Simulation summary

Within r²SCAN+rVV10, NaAlB<sub>2</sub>O<sub>5</sub> [No. 1] is found to have a volume of 10.7 Å³/atom.
Within GGA-PBEsol, BaHoFe<sub>2</sub>O<sub>5</sub> [No. 123] is found to have a formation energy of -2.28 eV/atom.
Within r²SCAN, Ba<sub>2</sub>BiPaO<sub>6</sub> [No. 148] is found to have a volume of 17.5 Å³/atom.
Within r²SCAN, Ca<sub>2</sub>CuH<sub>3</sub> [No. 71] is found to have a magnetic moment of 0.00 μB/atom.
Ni<sub>2</sub>TlIn<sub>2</sub> [No. 164] was studied in r²SCAN, where its magnetic moment equals 0.00 μB/atom.
Within the learned potential PET-MAD, at its own relaxed structure and not DFT's, CaCuSbF [No. 129] is found to have a volume in a learned potential, at its own relaxed structure of 18.73 Å³ per atom, a formation energy in a learned potential, at its own relaxed structures of -1.845 eV per atom and an energy above rivals in a learned potential, at its own relaxed structures of 49 meV per atom.
Ba<sub>3</sub>Pt<sub>4</sub>Sb<sub>2</sub> [No. 189] was studied in r²SCAN+rVV10, where its magnetic moment equals 0.00 μB/atom.
BiSbCl<sub>2</sub> [No. 12] was studied in HSE, where its theoretical band gap equals 0.89 eV.
double perovskite Ba<sub>2</sub>YSbO<sub>6</sub> was studied in the Bethe-Salpeter equation (on r²SCAN's bands), where its binding energy of the lowest singlet exciton by the Bethe-Salpeter equation equals 0.561 eV and its height of the lowest singlet exciton above the lowest triplet equals 231.2 meV.
K<sub>2</sub>VO<sub>2</sub>N [No. 64] was studied in the Bethe-Salpeter equation (on r²SCAN's bands), where its binding energy of the lowest singlet exciton by the Bethe-Salpeter equation equals 1.125 eV, its height of the first bright exciton above the lowest singlet equals 1 meV, its separation of the lowest singlet from the first that isn't dark equals 1 meV, its total oscillator strength of the first bright exciton equals 2.91 per nm³, its best-polarised oscillator strength of the first bright exciton equals 8.7 per nm³ and its height of the lowest singlet exciton above the lowest triplet equals 126.8 meV.
Within r²SCAN+D4, HTeO<sub>2</sub>F [No. 19] is found to have a magnetic moment of 0.00 μB/atom.
Within r²SCAN, of the electrons alone, at long wavelengths, La5Sc3O12 [P-1] is found to have a refractive index of 2.132 and a birefringence of 0.060.
Within r²SCAN+rVV10, CsAu<sub>2</sub>PS<sub>4</sub> [No. 23] is found to have a volume of 26.8 Å³/atom.
Within r²SCAN, ordered PtIn<sub>1.5</sub>Al<sub>0.5</sub> [No. 224] is found to have a formation energy of -0.63 eV/atom.
Within r²SCAN, LaBiS<sub>3</sub> [No. 11] is found to have a magnetic moment of 0.00 μB/atom.
Ba<sub>2</sub>CaCu<sub>2</sub>AuO<sub>7</sub> [No. 47] was studied in r²SCAN+rVV10, where its formation energy equals -1.79 eV/atom.
Li2Cd2Sn [P4/mbm] was studied in GGA-PBEsol, where its formation energy equals -0.21 eV/atom.
Within r²SCAN, RuPdBe<sub>2</sub> [No. 225] is found to have a formation energy of -0.37 eV/atom.
Ge [Fm-3m] was studied in r²SCAN, where its formation energy equals 0.58 eV/atom.
TaNbSn [No. 63] (element: Sn) was studied in r²SCAN, harmonic, where its root-mean-square displacement of Sn along one axis at 298 K by r2SCAN equals 0.067 Å.
6R-TaS<sub>2</sub> [No. 160] was studied in r²SCAN+rVV10, where its density equals 7.01 g/cm³, its energy above competing phases equals 12 meV/atom, its cohesive energy equals 6.03 eV/atom and its states at Fermi level equals 0.54 per eV per atom. In the lab, TaS2 (hexagonal, P63/mmc) shows a density of 6.86 g/cm³. In the lab, TaS2 (phase not stated) shows a cohesive energy of 5.87 eV per atom.
Within HSE, LiCaSb [No. 186] is found to have a theoretical least direct gap of 1.70 eV.
half-Heusler MgAgSb was studied in r²SCAN, where its volume equals 24.6 Å³/atom. Experimentally, MgAgSb (I-4c2) has a volume of 22.27 Å³/atom (diffraction).
Within GGA-PBEsol, ThPo [No. 187] is found to have a theoretical band gap of 0.00 eV.
CuPS [No. 62] was studied in r²SCAN, where its theoretical band gap equals 0.00 eV.
Within r²SCAN, KLa<sub>2</sub>CuTeS<sub>3</sub> [No. 63] is found to have a volume of 28.8 Å³/atom.
BaMgGe [No. 62] was studied in r²SCAN, where its formation energy equals -0.59 eV/atom.
CsTaO<sub>2</sub>(OH)<sub>2</sub> [No. 157] was studied in r²SCAN, where its density equals 6.02 g/cm³, its energy above competing phases equals 45 meV/atom and its cohesive energy equals 5.23 eV/atom.
Within r²SCAN, Li2ZnF4 [C2/m] is found to have a static dielectric constant of 6.6.
KCaBi [No. 62] was studied in an optimally tuned hybrid (PBE-based, with a spin-orbit correction), where its theoretical excess of the least direct gap over the band gap, by the optimally tuned hybrid equals 0.00 eV.
Within r²SCAN+rVV10 with independent particles and r²SCAN+rVV10's gap, where absorption reaches 1 per μm, GeTe [No. 62] (remark: by direct transitions alone, 0.68 eV above the indirect gap) is found to have a photon energy at which absorption reaches 1 per μm of 0.98 eV.
Within r²SCAN+rVV10, YHg<sub>3</sub> [No. 194] is found to have a highest plasma frequency of 5.24 eV and a ratio of the highest to the middle plasma frequency of 1.0.